{"formula": "MgLaLuO4", "sg": "Aem2", "xc": "PBE0@PBE", "calculated minimum direct energy gap [eV]": 6.618}
{"formula": "V3NbW2Ag2", "sg": "Pmm2", "case": "at 3 GPa", "xc": "PBEsol", "average DOS within approximately ±0.2 eV of the Fermi level [states/eV per atom]": 1.020}
{"formula": "Sn4Hg2S3Te3", "sg": "Pm", "case": "under 1 GPa", "xc": "HLE17", "calculated minimum direct energy gap [eV]": 1.119}
{"formula": "Cu2GeSe3", "sg": "Cmc21", "case": "biaxially strained by -1% in the (010) plane", "xc": "N12-SX", "calculated band gap [eV]": 0.9, "measured": "unstrained Cu2GeSe3 (Imm2): band gap = 0.78 eV"}
{"formula": "TaNbNi", "sg": "P4/nmm", "xc": "SevenNet-l3i5 (machine-learned potential)", "mean atomic volume [A^3/atom]": 16}
{"formula": "GeH3Cl", "sg": "Cmc21", "xc": "r2SCAN+rVV10", "remark": "doubtful", "directionally averaged hole effective mass (harmonic mean) [m_e]": 1.604}
{"formula": "FeCo2Ir2ZnGa2", "sg": "Fmm2", "xc": "PBEsol", "formation energy [eV/atom]": -0.2}
{"formula": "W2Ru5Cu", "sg": "Amm2", "xc": "PBEsol", "lowest zone-centre optic mode frequency (negative when imaginary) [1/cm]": 99.98}